Calculated properties

We ran SevenNet-l3i5 (machine-learned potential) on ordered Si<sub>0.5</sub>Ge<sub>0.5</sub> [P3m1] and found that its elastic constant C44 is 36.61 GPa. We ran EAM (force field) on FePd<sub>3</sub> [P4/mmm] (remark: not the ground state) and found that its elastic constant C44 is 79.94 GPa, its Poisson's ratio (Hill average) is 0.368, its longitudinal speed of sound in a polycrystal is 4.823 km/s, its transverse speed of sound in a polycrystal is 2.205 km/s and its elastic Debye temperature is 307.0 K. When MnCdSn<sub>2</sub>O<sub>6</sub> [R3] is calculated with MACE-MPA-0 (machine-learned potential), the elastic constant C44 is 33.67 GPa, the Poisson's ratio (Hill average) is 0.347, the longitudinal speed of sound in a polycrystal is 5.625 km/s, the transverse speed of sound in a polycrystal is 2.724 km/s and the elastic Debye temperature is 387.8 K. When SnSi<sub>5</sub> [P3m1] (at the lattice parameters of GeSi<sub>5</sub>) is calculated with GFN1-xTB (tight binding), the elastic constant C44 is 25.14 GPa, the Poisson's ratio (Hill average) is 0.356, the longitudinal speed of sound in a polycrystal is 6.667 km/s, the transverse speed of sound in a polycrystal is 3.149 km/s and the elastic Debye temperature is 374.6 K. When Ni<sub>2</sub>NCl [P4<sub>2</sub>] is calculated with SevenNet-l3i5 (machine-learned potential), the elastic constant C44 is 18.14 GPa. When FePtNi<sub>6</sub> [P4/mmm] is calculated with EAM (force field), the elastic constant C44 is 116.5 GPa. When 2H-indium arsenide is calculated with PET-OMat-S (machine-learned potential), the elastic constant C44 is 21.41 GPa, the Poisson's ratio (Hill average) is 0.277, the Vickers hardness (empirical estimate) is 3.762 GPa, the longitudinal speed of sound in a polycrystal is 3.899 km/s, the transverse speed of sound in a polycrystal is 2.167 km/s and the elastic Debye temperature is 232.0 K. Experimentally, InAs (F-43m) has a Poisson's ratio of 0.28 (polycrystal), a longitudinal speed of sound of 4.35 km/s and a transverse speed of sound of 2.35 km/s. Experimentally, InAs (sphalerite, F-43m) has a Debye temperature of 249 K (0 K). Experimentally, InAs (zincblende, F-43m) has a Knoop hardness of 374 kgf/mm² (25 g load). We ran PET-MAD-S 1.6 (machine-learned potential) on YSc<sub>3</sub>AlN<sub>5</sub> [R3m] and found that its elastic constant C44 is 143.2 GPa. When Cs<sub>2</sub>BaSnI<sub>6</sub> [P4/m] is calculated with PET-OMat-S (machine-learned potential), the elastic constant C44 is 3.63 GPa. We ran PBE on LiWRu2 [Fm-3m] and found that its elastic constant C44 is 88.92 GPa, its Poisson's ratio (Hill average) is 0.326, its longitudinal speed of sound in a polycrystal is 5.381 km/s, its transverse speed of sound in a polycrystal is 2.733 km/s and its elastic Debye temperature is 380.5 K. We ran PET-OMat-S (machine-learned potential) on ordered HgS<sub>0.4</sub>Se<sub>0.4</sub>Te<sub>0.2</sub> [I-4m2] and found that its elastic constant C44 is 21.03 GPa, its Poisson's ratio (Hill average) is 0.350, its longitudinal speed of sound in a polycrystal is 2.864 km/s, its transverse speed of sound in a polycrystal is 1.377 km/s and its elastic Debye temperature is 147.8 K. We ran PET-OMat-S (machine-learned potential) on Ge<sub>3</sub>Sb<sub>4</sub> [P6<sub>3</sub>/m] and found that its elastic constant C44 is 12.29 GPa. When W<sub>3</sub>Mo<sub>4</sub> [R3m] is calculated with PET-OMAD-S (machine-learned potential), the elastic constant C44 is 110.8 GPa, the Poisson's ratio (Hill average) is 0.332, the longitudinal speed of sound in a polycrystal is 5.383 km/s, the transverse speed of sound in a polycrystal is 2.699 km/s and the elastic Debye temperature is 361.4 K. When titanium [Fm-3m] is calculated with PBE, the elastic constant C44 is 58.74 GPa, the Poisson's ratio (Hill average) is 0.345, the longitudinal speed of sound in a polycrystal is 5.840 km/s, the transverse speed of sound in a polycrystal is 2.839 km/s and the elastic Debye temperature is 367.2 K. In experiments on Ti (P63/mmc), the Poisson's ratio is 0.34 (>99% pure), the longitudinal speed of sound is 5.99 km/s (298 K) and the transverse speed of sound is 3.165 km/s (polycrystal, 298 K, ultrasonic). In experiments on Ti (α, P63/mmc), the Debye temperature is 420 K (calorimetric). We ran r2SCAN on MgGa<sub>3</sub> [Pm-3m] and found that its elastic constant C44 is 13.79 GPa, its Poisson's ratio (Hill average) is 0.384, its longitudinal speed of sound in a polycrystal is 3.700 km/s, its transverse speed of sound in a polycrystal is 1.605 km/s and its elastic Debye temperature is 206.7 K. We ran SevenNet-l3i5 (machine-learned potential) on Pd<sub>5</sub>CuSn<sub>6</sub> [P-3m1] and found that its elastic constant C44 is 35.41 GPa. When L12 Pt3Ni [Pm-3m] is calculated with BLYP, the elastic constant C44 is 75.21 GPa, the largest spin moment on one atom is 0.770 μB, the Poisson's ratio (Hill average) is 0.368, the longitudinal speed of sound in a polycrystal is 3.946 km/s, the transverse speed of sound in a polycrystal is 1.804 km/s and the elastic Debye temperature is 243.1 K. When ordered InTe<sub>0.25</sub>Se<sub>0.25</sub>S<sub>0.5</sub> [P3m1] is calculated with MACE-MPA-0+D3(BJ) (machine-learned potential), the elastic constant C44 is 6.11 GPa. When Al<sub>3</sub>P<sub>2</sub>As [P3m1] is calculated with PET-OMAD-S (machine-learned potential), the elastic constant C44 is 34.84 GPa, the Poisson's ratio (Hill average) is 0.282, the Vickers hardness (empirical estimate) is 6.018 GPa, the longitudinal speed of sound in a polycrystal is 6.799 km/s, the transverse speed of sound in a polycrystal is 3.747 km/s and the elastic Debye temperature is 449.0 K. When IrAl [Pm-3m] (at the lattice parameters of CoAl) is calculated with PBE, the elastic constant C44 is 246.1 GPa. We ran LDA on TlGaSeTe [P-6m2] (remark: doubtful) and found that its elastic constant C44 is 9.11 GPa and its Poisson's ratio (Hill average) is 0.297. When SnSi<sub>6</sub>C<sub>7</sub> [R3m] is calculated with PET-MAD-S 1.6+D3(BJ) (machine-learned potential), the elastic constant C44 is 129.7 GPa. We ran rigid-ion Morse (force field) on CrFe<sub>3</sub>O<sub>6</sub> [R3] and found that its elastic constant C44 is 122.7 GPa, its Poisson's ratio (Hill average) is 0.289, its longitudinal speed of sound in a polycrystal is 8.367 km/s, its transverse speed of sound in a polycrystal is 4.556 km/s and its elastic Debye temperature is 712.2 K. When In<sub>2</sub>GaSb<sub>3</sub> [P3m1] is calculated with RPBE, the elastic constant C44 is 18.99 GPa.